1. Gd2CF2 [P-3m1]: the learned potential PET-OMATPES, at its own relaxed structure and not DFT's relaxed volume (MLIP only) 15.38 Å³/atom, E_form (relaxed and evaluated with an ML potential) -2.611 eV/atom, energy above the convex hull after relaxation with a machine-learned potential alone -90 meV atom⁻¹
2. TlAlTe₂ [No. 122]: HSEsol net magnetic moment μ 0.00 μB per atom
3. Cs₂AgPS₄ [No. 2]: r²SCAN+rVV10 formation energy per atom -0.93 eV/atom
4. NiSeS [P213]: derived from a Pourbaix diagram (r²SCAN, with tabulated energies of ions and oxides) maximum aqueous decomposition free energy per nickel atom between −0.2 and 0.2 V at pH 0 0.93 eV
5. Ac₂MgSb₄ [No. 49]: r²SCAN+rVV10 net magnetic moment μ 0.00 μB per atom
6. UB [No. 63]: r2SCAN meta-GGA cell volume per atom 13.2 Å³/atom
7. K2SeBr6 [P4/mnc]: HSE06 hybrid DFT theoretical bandgap 2.47 eV
8. Y₂Pt₂Sn [No. 127]: r2SCAN meta-GGA cell volume per atom 21.9 Å³/atom
9. YAsP4 [P21/m]: HSE06 hybrid DFT theoretical bandgap 0.79 eV
10. SiO2 [P21]: r2SCAN meta-GGA cell volume per atom 16.2 Å³/atom [observed: SiO2 (P3221): volume 12.56 Å³/atom (diffraction)]
11. LiRuO₃ [No. 155], double counting: following, kelvin: 600: PBEsol+DMFT at 600 K magnetic-ion contribution to the states at the poorer edge of the DMFT gap (0 if there is no gap or a wide band sets it) 0.0 %
12. BaTeO₃ (barium tellurite) [No. 11]: PBE0 formation energy per atom -1.97 eV/atom
13. KGdZr4S6 [P-3m1]: r2SCAN meta-GGA G 44 GPa, Young's modulus 112 GPa
14. TiNbGa₂ [No. 139]: the RPA on formation and cohesion (on PBEsol's orbitals) (remark: from hcp Ti) random-phase-approximation (RPA) formation energy -0.46 eV/atom
15. VPN₃ [No. 15]: r2SCAN meta-GGA density ρ 4.33 g/cm^3, decomposition energy (negative if stable) 45 meV atom⁻¹, E_coh 5.21 eV/atom, density of states at the Fermi energy 0.20 per eV per atom
16. CdMnS₂ [No. 156], element: Mn: r²SCAN+U+V (U and V by linear response) r2SCAN+U+V max. site moment 4.41 μB
17. Tl2CdHfSe4 [I-42m]: HSE06 hybrid DFT theoretical bandgap 1.71 eV
18. Mn3Mo2O8 [P1]: r2SCAN meta-GGA theoretical min. direct gap 0.20 eV
19. KMnO₂ [No. 59]: r²SCAN+U+rVV10 density ρ 4.04 g/cm^3, decomposition energy (negative if stable) 6 meV atom⁻¹
20. Hg₃Au₂S₄ [No. 2]: r²SCAN+rVV10 net magnetic moment μ 0.00 μB per atom
21. Cs₂NaFeCl₆ (cesium sodium iron chloride) [No. 160]: r²SCAN+U+rVV10 cell volume per atom 27.7 Å³/atom [observed: Cs2NaFeCl6 (Fm-3m): volume 27.64 Å³/atom (300 K, diffraction)]
22. Ba₂BiH [No. 166]: r2SCAN meta-GGA density ρ 5.72 g/cm^3, decomposition energy (negative if stable) 219 meV atom⁻¹, E_coh 2.99 eV/atom
23. PbCoF₆ [No. 148]: r²SCAN+U density ρ 5.68 g/cm^3, decomposition energy (negative if stable) 17 meV atom⁻¹
24. calcite-type aluminum orthoborate: DFT (PBEsol) theoretical min. direct gap 5.92 eV
25. Mn₃SbN (manganese antimony nitride) [No. 115]: r2SCAN meta-GGA formation energy per atom -0.36 eV/atom
26. Cs2CuBi [Cmcm]: HSE06 hybrid DFT theoretical min. direct gap 1.48 eV
27. MnPtF6 [R-3]: r2SCAN meta-GGA density ρ 5.70 g/cm^3, decomposition energy (negative if stable) -10 meV atom⁻¹, E_coh 3.88 eV/atom [observed: density 5.64 g/cm³ (LiSbF6 type, powder)]
28. PrMg4Zn [R3m]: r2SCAN meta-GGA (remark: 4f moments left out) net magnetic moment μ 0.00 μB per atom
29. MnGeO₄ [No. 109]: r2SCAN meta-GGA density ρ 5.73 g/cm^3, decomposition energy (negative if stable) 6 meV atom⁻¹, E_coh 4.98 eV/atom
30. Na₂Be₂O₃ [No. 199]: HSE06 hybrid DFT net magnetic moment μ 0.00 μB per atom
31. Ba₃Re₂O₇ [No. 139]: r²SCAN+rVV10 net magnetic moment μ 0.00 μB per atom
32. Cs2Al2Sb2O7 [P-3m1]: r²SCAN+rVV10 cell volume per atom 19.1 Å³/atom